DFT results

Sn2PbP2Se6 (P-3); WC; energy of formation -0.2 eV/atom
Y2Ni2Se (R-3m); r²SCAN; energy of formation -1.1 eV/atom
Rb2VSe5 (C2); r2SCAN+rVV10 (remark: not the ground state; doubtful: it includes the strain energy of another functional's geometry); energy of formation -0.9 eV/atom
Sr2ZrO4 (Pbam); MACE-MPA-0 (machine-learned potential); energy of formation -3.2 eV/atom
ordered Na0.5Li0.5TaS2 (P-3m1); SevenNet-0 (machine-learned potential); energy of formation -1.2 eV/atom
Pd2As3N (P21); PET-MAD-S 1.6 (machine-learned potential); energy of formation 0.0 eV/atom
B4Si4Ge4AsP3 (P-4); r²SCAN; energy of formation -0.1 eV/atom
rhodium dioxide (Pa-3); r²SCAN; energy of formation -0.9 eV/atom; vs lab value: RhO2 (P42/mnm): formation enthalpy -245 kJ/mol (extrapolated from measurements at 850 to 1,050 K, at 298 K, from a solid-state electrochemical cell's emf)
Cs2RbKCd4Sb2As2 (P1); GGA-PBEsol; energy of formation -0.4 eV/atom
FeRu3Zn12 (Amm2); PET-OMat-S (machine-learned potential); energy of formation -0.1 eV/atom
Fe3RuP4 (C2); HSE; energy of formation 0.1 eV/atom
PdAg3 (Pmmn); PET-OMat-S (machine-learned potential); energy of formation -0.1 eV/atom
ordered Ba0.5Ca0.5AuAs (P-3m1); r²SCAN (remark: doubtful: it includes the strain energy of another functional's geometry); energy of formation -1.0 eV/atom
SrMg2AuGa (I4mm); TM (remark: doubtful: it includes the strain energy of another functional's geometry); energy of formation -0.4 eV/atom
ordered W0.8Mo0.2C (P-6m2); GGA-PBEsol; energy of formation -0.2 eV/atom
PuPd2Si2 (I4/mmm); GGA-PBEsol (remark: not the ground state); energy of formation -0.8 eV/atom